DFT results

ordered Mg0.8Hg0.2S (Cmc21, orthorhombic); r2SCAN, averaged at 300 K, over all directions; mean hole mass 2.76 mₑ
Sc3Ni2In4 (P-6, hexagonal); BEEF-vdW; net moment 0.00 μB/atom
Tm3O4Cl (Cmcm, orthorhombic); r2SCAN+rVV10 (remark: 4f moments left out); net moment 0.00 μB/atom
Sn(PO4)F (Pnma, orthorhombic); DFT (r2SCAN); density 4.31 g/cm³; energy above competing phases -5 meV/atom; cohesive energy 4.99 eV/atom
ThNi2Ge2 (I4/mmm, tetragonal); DFT (r2SCAN); density 9.81 g/cm³; energy above competing phases 21 meV/atom; cohesive energy 5.32 eV/atom; states at Fermi level 0.50 per eV per atom
Sc2AlTe (Cmcm, orthorhombic); DFT (r2SCAN); bulk modulus 68 GPa
YAgSnSb (P4/nmm, tetragonal); DFT (r2SCAN); mean energy of a set of vacancies 1.19 eV
Y5ZrN6 (C2/m, monoclinic), (10-1)-oriented surface; DFT (r2SCAN); work function 1.88 eV
Ga18O19(AsO4)5(NO3) (P1, triclinic); HSEsol; theoretical band gap 4.19 eV
4H-SiC (P63mc), (20-21) surface; r2SCAN+rVV10 (remark: may be polar); surface energy 3.68 J/m2; vs experiment: SiC (phase not stated): mean surface energy 2.8 J/m² (ceramic)
alpha-gadolinium disilicate; DFT (r2SCAN); volume 12.3 Å³/atom; vs experiment: volume 12.29 Å³/atom (diffraction)
RbFeBP2O8(OH) (P21/c, monoclinic); r2SCAN+U; bulk modulus 42 GPa
Sb3AsS6 (R3m, rhombohedral); r2SCAN+rVV10; density 4.51 g/cm³; energy above competing phases 98 meV/atom; cohesive energy 3.17 eV/atom
LaRhGe (P4/nmm, tetragonal); DFT (r2SCAN); volume 22.0 Å³/atom
beta-gallium sesquiselenide (Cc, monoclinic), (010)-oriented surface, atoms: as cut; r2SCAN+rVV10; semilocal ionisation energy 5.50 eV; semilocal electron affinity 3.87 eV
Sc8As4Se3 (C2/m, monoclinic); DFT-PBEsol; volume 20.6 Å³/atom